DFT results

Fe6Co5Pt (space group Pmmm) was studied in EAM (force field), where its bulk modulus equals 204 GPa.
Hf3C2 (space group P63/mmc) was studied in PBE, where its calculated energy band gap equals 0.0 eV.
B2NP (space group C2/m) was studied in PET-OMat-S+D3(BJ) (machine-learned potential), where its mean atomic volume equals 12 Å3/atom.
Within PET-OMat-S+D3(BJ) (machine-learned potential), CuH3K (space group I4/mcm) (-1.2% axial strain in the [110] direction) is found to have a min. optical phonon freq. at Γ (imag. as negative) of 102.3 1/cm.
Within r2SCAN, Ta2O5 (space group I4/mmm) is found to have a formation enthalpy of -2.9 eV atom⁻¹. As measured, Ta2O5 (phase not stated) has a formation enthalpy of -489 kcal/mol, or -3.029 eV/atom (298 K).
AlFe2Mn (space group I4/mmm) was studied in WC, where its magnetic moment per atom equals 0.0 μB/atom. In experiments on AlFe2Mn (L2_1, Fm-3m), the saturation moment per atom is 0.395 μB.
Within HSE03, cubic barium metatitanate (space group Pm-3m) (+3% axial strain in the [111] direction) is found to have a calculated direct band gap of 2.877 eV. In experiments on unstrained BaTiO3 (Pm-3m), the band gap is 3.41 eV (thermal gap from high-temperature equilibrium conductivity (above 600 C), conductivity minimum vs PO2).
Within PET-OMAD-S (machine-learned potential), AuBiIn (space group F-43m) is found to have a mean atomic volume of 26 Å3/atom.
MnNa5O4 (space group Pmn21) (ferromagnetic (001) sheets with alternating magnetization) was studied in PW91, where its magnetic moment per atom equals 0.0 μB/atom.
Al3N4Sc (space group Pmm2) (lattice parameters set to GaAl3N4 values) was studied in PBE, where its average nearest-neighbor distance equals 1.895 Å and its mean Sc-site bond distance (CN = 4) equals 2.042 Å.
Within r2SCAN+rVV10, LiScF4 (space group R-3m) (at 1.5 GPa) is found to have a calculated energy band gap of 6.6 eV.
CdMg2Se4Zn (space group Pm) (-1% axial strain in the [100] direction) was studied in PBE0@PBE, where its calculated direct band gap equals 3.169 eV.
Ta (space group Im-3m) (at 2 GPa) was studied in PBE, where its bulk modulus equals 205 GPa. When Ta (bcc, Im-3m) is measured, the bulk modulus is 192 GPa (Vinet fit, Ar pressure medium, high-pressure XRD).
AlGaPSb (space group P3m1) was studied in rVV10, where its formation enthalpy equals -0.2 eV atom⁻¹.
Within r2SCAN, NiAl (space group C2/m) (-1% biaxial strain in the (010) plane) is found to have a mean atomic volume of 12 Å3/atom. In the lab, unstrained NiAl (Pm-3m) shows a volume of 11.96 Å³/atom (diffraction).
Ga2Sb2SeTe5 (space group Cm) was studied in r2SCAN+rVV10, where its electronic density of states near the Fermi level (within about 0.2 eV) equals 0.325 states/eV per atom.
δ′-Ti2N (space group I41/amd) (-2.4% biaxial strain in the (001) plane, other dimensions held) was studied in PBEsol, where its electronic density of states near the Fermi level (within about 0.2 eV) equals 0.383 states/eV per atom, its E(ε) − E(0) equals 26.31 meV per atom and its mean in-plane normal stress in the tension-positive convention equals -15.10 GPa.
Co4GeSi3 (space group R3) ([0001] axis strained by +1.5%, remaining dimensions unchanged) was studied in LDA, where its calculated energy band gap equals 0.0 eV.
WMoS4 (space group P-6m2) (+2.4% biaxial strain in the (0001) plane) was studied in HSE06@PBE, where its calculated energy band gap equals 1.1 eV. Experimentally, unstrained WMoS4 (alloy, P63/mmc) has a band gap of 1.4 eV (photoluminescence at ambient conditions).
A sheet of Sn3Se5S (+1% biaxial strain in its plane) was studied in revPBE (remark: doubtful), where its ionization potential (IP) equals 6.2 eV.
Within PET-OMat-S (machine-learned potential), CoMnSb4 (space group P2/m) is found to have a VRH shear modulus G of 52.10 GPa, a polycrystalline Young's modulus (Hill) of 130.8 GPa, a ν_VRH of 0.255, a longitudinal sound velocity vl (polycrystalline) of 4.439 km/s, a transverse elastic wave velocity in the polycrystal of 2.546 km/s and a Debye temperature from elastic constants of 306.7 K.
Within PBE, AuCo2Mn (space group Pmm2) is found to have a mean atomic volume of 13 Å3/atom.
Hf2FeRh5B2 (space group P4/mbm) was studied in PBE, where its mean atomic volume equals 13 Å3/atom.
Within PBEsol, hcp Zn (space group P63/mmc) (-2% uniaxial strain along [0001]) is found to have an electronic density of states near the Fermi level (within about 0.2 eV) of 0.182 states/eV per atom, a mean carrier speed at the Fermi energy of 14.37 10⁵ m/s and a uniaxial normal stress (compression negative) of -2.407 GPa.